compound, space group, theory, remark, highest optical phonon frequency at Γ [1/cm], experiment
O4SiZr, I-4m2, GGA-PBEsol, without LO-TO splitting, 1049, "O4SiZr (zircon, tetragonal, I41/amd): highest zone-centre phonon 1008 cm⁻¹ (Raman spectroscopy)"
Ca4SbCl5, Immm, r²SCAN, without LO-TO splitting, 250, -